Computed values

With r2SCAN meta-GGA, we obtain for scandium gallium indium nitride (Sc₂Ga₂InN₅) [Immm] an average volume per atom of 10.9 Å3/atom. When MgMoN2 (P63/mmc) at ambient pressure is measured, the volume is 9.68 Å³/atom (298 K, diffraction). With DFT (PBEsol), we obtain for magnesium molybdenum nitride (MgMoN₂) [P6₃/mmc] (12 GPa) an average volume per atom of 9.2 Å3/atom.